First-principles data

Formula, Symmetry, Case, measured, Method, Remark, B0 [GPa]
VMoP2, "P63/mmc, #194", lattice parameters set to MnMoP2 values, -, DFT-PBEsol, -, 247
Fe6Co, "R-3m, #166", -, -, MACE-MPA-0 (machine-learned potential), -, 213
SrPt2SiGe, "I4mm, #107", -, -, DFT-HSE06, -, 95
LaFe2C2, "I4/mmm, #139", -, -, DFT-r2SCAN, -, 164
Cu3Au-type MnPt3, -, -, -, SevenNet-l3i5 (machine-learned potential), -, 218
AgZrPO5, "C2/c, #15", -, -, MACE-MPA-0 (machine-learned potential), -, 96
NbW4Mo, "C2/m, #12", -, -, DFT-PBEsol, -, 293
LuGeSi, "Cmcm, #63", -, -, DFT-HSE06, -, 84
Mn7Fe, "I4/mmm, #139", -, -, SevenNet-0 (machine-learned potential), -, 226
barium titanium trisulfide (BaTiS3), "P4mm, #99", -, "BaTiS3 (P63/mmc): bulk modulus 55.4 GPa (powder, synchrotron XRD in a diamond anvil cell)", SOGGA, doubtful, 83
Y4AsSb2Se, "Imma, #74", "Imma-ordered, unlike-pair fraction 62%", -, PET-OMat-S (machine-learned potential), -, 65
HfTa2Co3Zn6, "Cmm2, #35", -, -, PET-OMat-S (machine-learned potential), -, 121
TiPd2Ag4, "C2/m, #12", -, -, EAM (force field), doubtful: it relaxed to a cell whose proportions differ from the given one's by over 8%, 126
UAu2B2C, "I4/mmm, #139", -, -, MACE-MPA-0 (machine-learned potential), -, 167
TiInF6, "R-3, #148", -, -, DFT-PBEsol, -, 20
Ni3Au3Ga2, "Pmmm, #47", -, -, DFT-HSE06, -, 162
CaLiBi, P63/mmc, -, -, SevenNet-0 (machine-learned potential), -, 24
Mn4SnC2As, P-6m2, -, -, PET-OMat-S (machine-learned potential), not the ground state, 173
Cs4RbAuO2S, "P4/mmm, #123", -, -, AM05, -, 23
Fe3Co4Pd3, P3m1, -, -, MACE-MPA-0 (machine-learned potential), -, 162
MnCo7, "P-6m2, #187", -, -, MACE-MPA-0 (machine-learned potential), -, 157
Cd3SbCl3, Pm-3m, on the lattice of Cd3SbBr3, -, optB88-vdW, -, 30
Na2ScTiSe4, P2/m, -, -, SevenNet-0 (machine-learned potential), -, 46
Mo4AlSn, I422, -, -, DFT-PBEsol, -, 175
EuCu2Ga2, P4/nmm, -, -, DFT-HSE06, -, 64
Ca3SiO5, I4/mcm, -, -, rigid-ion Morse (force field), -, 97
SrVFeP2, "I-4m2, #119", -, -, PET-OMat-S (machine-learned potential), -, 72
Hf4Ru2NiGa, "R-3m, #166", -, -, SevenNet-0 (machine-learned potential), -, 140
Y2ScGaN4, "Cmmm, #65", -, -, DFT-PBEsol, -, 173
VSi, "P213, #198", -, -, DFT-r2SCAN, -, 190
K3TeO3F3, R3, -, -, SevenNet-l3i5 (machine-learned potential), -, 30
Ti3RuZn2, I4/mmm, I4/mmm order with 67% unlike pairs, -, PET-OMat-S (machine-learned potential), -, 137